SnSiO4 (I41md), -0.5% uniaxial strain along [001]
functional: DFT (PBE)
hole mass (harmonic mean over directions): 1.473 m_e
energy relative to the unstrained cell: 0.368 meV/atom
uniaxial stress, positive in tension: -2.211 GPa

MnZrO3 (R3c), -3% biaxial strain in the (0001) plane
functional: DFT (PBE)
theoretical band gap: 1.69 eV

Bi5SbSeTe8, nanosheet, +1.5% uniaxial strain along a shortest lattice vector
functional: DFT (r2SCAN)
electron affinity: 4.48 eV

Ga2NAs (C2/m)
functional: DFT (PBEsol)
density: 5.679 g/cm³
mean distance to the nearest neighbour: 1.983 Å
lattice constant a: 12.29 Å
lattice constant b: 3.546 Å
lattice constant c: 6.223 Å
β of the conventional cell: 100.0 °

SnWO5 (I4mm), at 10 GPa
functional: CHGNet 0.3.0 (machine-learned potential)
remark: doubtful: it relaxed to a cell whose proportions differ from the given one's by over 8%
volume: 16.7 Å³/atom

HfWCN (R3m), at 15 GPa
functional: DFT (PBE)
change in volume: -4.460 %

RbKTa2O6 (Amm2)
functional: DFT (PBE)
volume: 13.3 Å³/atom

Zn3PSb (Pmm2)
functional: DFT (r2SCAN)
density of states within about 0.2 eV of the Fermi level: 0.147 states/eV per atom

SnGeSi2O8 (P3m1)
functional: DFT (PBE)
remark: doubtful: it includes the strain energy of another functional's geometry
energy of formation: -1.84 eV/atom

Sn5C3 (P-43m)
functional: BLYP
theoretical band gap: 0.00 eV

siderite (FeCO3) (R-3c)
functional: r2SCAN+rVV10
remark: not the ground state
largest spin moment on one atom: 3.658 μB
observed: ordered moment = 5 μB (calcite type, for Fe, neutron diffraction)

rhombohedral CsGeBr3 (R3m), +2% biaxial strain in the (0001) plane
functional: DFT (PBEsol)
remark: doubtful
mean electronic relative permittivity: 4.028
long-wavelength refractive index (mean over directions): 2.007

ReSSe (P-3m1)
functional: PBE+D3(BJ)
volume: 17.9 Å³/atom

ordered Ge0.7Si0.3 (R3m)
functional: GFN1-xTB (tight binding)
remark: doubtful: the gap is so narrow that the bands may be inverted
mean electron mass: 0.32 m_e

ScN (Fm-3m)
functional: DFT (PBE)
density of states within about 0.2 eV of the Fermi level: 0.026 states/eV per atom

aragonite-type NdBO3, at 3 GPa
functional: HSEsol
net moment: 0.60 μB/atom

NaLiTaNbO6 (R3)
functional: DFT (LDA)
volume: 10.9 Å³/atom

AgBi (Fm-3m)
functional: DFT (PBEsol)
volume: 24.9 Å³/atom

SnHf3O8 (P3m1), +1.6% biaxial strain in the (0001) plane, other dimensions held
functional: SevenNet-0 (machine-learned potential)
energy relative to the unstrained cell: 8.066 meV/atom
mean in-plane stress, positive in tension: 2.552 GPa

Ni3Fe (Pmmn), +3% biaxial strain in the (001) plane, other dimensions held
functional: PET-OMat-S (machine-learned potential)
energy relative to the unstrained cell: 24.10 meV/atom
mean in-plane stress, positive in tension: 11.01 GPa

Ag3Cu3Al2 (R-3m)
functional: PET-OMat-S (machine-learned potential)
elastic constant C11: 173.8 GPa
elastic constant C12: 86.03 GPa
elastic constant C13: 79.12 GPa
elastic constant C33: 131.1 GPa
elastic constant C44: 17.40 GPa

B2 LiMg (Pm-3m), at 6 GPa
functional: DFT (r2SCAN)
density of states within about 0.2 eV of the Fermi level: 0.362 states/eV per atom
mean Fermi velocity: 10.04 10⁵ m/s

Cu3Au-type Pd3Sn
functional: DFT (LDA)
volume: 15.4 Å³/atom
observed: volume = 15.61 Å³/atom (diffraction)

InGaAlP3 (Cm), +1% uniaxial strain along [010], other dimensions held
functional: PET-MAD-S 1.6 (machine-learned potential)
energy relative to the unstrained cell: 0.900 meV/atom
uniaxial stress, positive in tension: 1.313 GPa